DFT results

Formula, Symmetry, Case, Theory, Remark, Result, experimental value
Ta2Sr4O9, P-3c1, -, r2SCAN+rVV10, -, elongation of the equilibrium crystal shape 1; degree of flatness of the equilibrium particle shape 1.31; area fraction of the dominant facet family in the Wulff shape 42 %; ⟨γ⟩_Wulff 0.99 J/m2; ΔEf (5 nm particle) -3.156 eV atom⁻¹, -
ScCuBaS3, Cmcm, -, HSE06, -, cell volume per atom 21 Å³/atom, -
MgBe2Se3, Cmc21, -, r2SCAN+rVV10, -, crystallographic density Dx 3.92 g/cc; E_compound − E_competing phases 37 meV/atom; cohesive energy (E_coh) 4.03 eV atom⁻¹, -
C6O3N6, P63/m, S on N's site, the study of a defect in HSE06 (with r2SCAN+rVV10's lattice and size correction), -, HSE06 donor charge transition level below the conduction band minimum 2.29 eV; acceptor transition level of the defect above the valence band maximum (HSE06) 3.17 eV; deepest defect level from the nearest band edge (HSE06) 1.34 eV, -
Mo7OsSe16, Cm, -, optB88-vdW, -, cell volume per atom 21 Å³/atom, -
In3AuO6, C2/m, (0 0 1) facet, r²SCAN, -, ionization potential 7.2 eV, -
CdCa4O5, I4/m, -, r²SCAN, -, crystallographic density Dx 4.31 g/cc; E_compound − E_competing phases 0 meV/atom; cohesive energy (E_coh) 5.20 eV atom⁻¹, -
ε-V4Ag2O11, C2/m, -, r²SCAN, -, bulk modulus K 90 GPa, -
ScZrGe4, Amm2, (001) surface, the study of adsorption in HSE06 (starting from r2SCAN's structures), -, DFT-HSE06 adsorption energy of atomic hydrogen -0.12 eV; DFT-HSE06 adsorption energy of atomic sulfur -1.44 eV; HSE06 adsorption energy difference ΔE_H* − ΔE_S* 1.33 eV, -
V3Ca7N9, P21/m, Ti incorporated on the vanadium sublattice (Ti_V), "the study of a defect (r2SCAN, against HSE06's band edges, with one trapped carrier's self-interaction removed)", -, ΔEf of the defect at midgap under optimal growth conditions for its formation -0.55 eV, -
Ca5Si3, I4/mcm, -, r²SCAN, -, bulk modulus K 43 GPa, -
AlZn4Ni15, P4/mmm, "(1 1 5) facet, slab: large", RPBE, -, ΔE_H2O* (RPBE) -0.06 eV; ΔE_NH3* (RPBE) -0.35 eV; E_ads(H2O) − E_ads(NH3) (RPBE) 0.289 eV, -
Sc2CdGe2, P4/mbm, (310) surface, r²SCAN, -, work function φ 4.0 eV, -
CuDyOSe, P4/nmm, -, "HSE06 with spin-orbit coupling where it matters, at 300 K", without spin-orbit coupling, hole density-of-states effective mass (HSE06) 2.21 m₀, -
TaDyN2, Pnma, -, r²SCAN, -, crystallographic density Dx 12.33 g/cc; E_compound − E_competing phases 16 meV/atom; Fermi-level density of states 0.11 per eV per atom, -
TiTbP, P4/nmm, -, r²SCAN, -, elongation of the equilibrium crystal shape 1; degree of flatness of the equilibrium particle shape 1.49; area fraction of the dominant facet family in the Wulff shape 31 %; ⟨γ⟩_Wulff 1.37 J/m2; ΔEf (5 nm particle) -1.023 eV atom⁻¹; Wulff crystal sphericity 0.92, -
SnDy4Te3, I4/mmm, -, r²SCAN, 4f moments left out, net spin moment 0.0 μB per atom, -
LiMnO2, Pmmn, -, r2SCAN+U, -, net spin moment 0.0 μB per atom, -
Zr2Ti2GaC3, P63/mmc, interstitial P, r²SCAN, -, effective volume of one added phosphorus atom 4.9 Å³; Δμ_tot of the cell upon incorporation of a single P atom 0.00 μB, -
Zn4MgO5, Cmc21, "ion: Cu, by: interstitial, directions: 1", "a search for hops corrected in HSE06 (with a learned potential, which alone relaxed some or all structures)", -, HSE06 diffusion barrier for interstitial copper along the most favourable path 0.361 eV, -
Ruddlesden–Popper Mn2Ca3O7, Cmc21, -, r²SCAN, -, crystallographic density Dx 4.30 g/cc; E_compound − E_competing phases 2 meV/atom; cohesive energy (E_coh) 5.45 eV atom⁻¹, -
Sr2SeS, R-3m, -, HSE06, -, theoretical Eg (direct) 3.73 eV; theoretical band gap with SOC 3.05 eV, -
V8BaO16, P-1, -, r2SCAN+U, the magnetic order is undecided, maximum magnetic moment on an individual atom 1.40 μB; saturation magnetisation μ_0M_s 0.40 T; magnetic energy difference ΔE = E_other − EFM (lowest-energy other order) 1 meV per magnetic atom, -
Al8Cu4Ag4Te15S, P1, (1 1 1) facet, r²SCAN, -, surface energy σ 0.4 J/m2, -
GaZnAgSe3, I-42d, -, HSE06, -, theoretical energy band gap 1.6 eV, -
Li3TlCl6, R3, -, r²SCAN, -, bulk modulus K 28 GPa, -
BiCaO3, R3, -, r2SCAN+rVV10, -, cell volume per atom 15 Å³/atom, -
Mg4Sb2O9, P-3c1, -, r²SCAN, -, net spin moment 0.0 μB per atom, -
Mn2CoGe3, Cmmm, -, r²SCAN, -, maximum magnetic moment on an individual atom 2.50 μB; saturation magnetisation μ_0M_s 0.00 T; spin polarization ratio at the Fermi energy (absolute value) 0.00 %; magnetic energy difference ΔE = E_other − EFM (lowest-energy other order) -28 meV per magnetic atom, -
V2O3, Ibca, -, r2SCAN+U, -, bulk modulus K 213 GPa, "V2O3 (R-3c): bulk modulus 197 GPa (powder, synchrotron X-ray diffraction in helium to 18.9 GPa)"
In4SnSe8, P-4, -, r2SCAN+rVV10, -, crystallographic density Dx 5.27 g/cc; E_compound − E_competing phases 32 meV/atom; cohesive energy (E_coh) 3.33 eV atom⁻¹, -
Nb7CrSi8O32, I-42m, -, HSE06, -, theoretical energy band gap 0.0 eV, -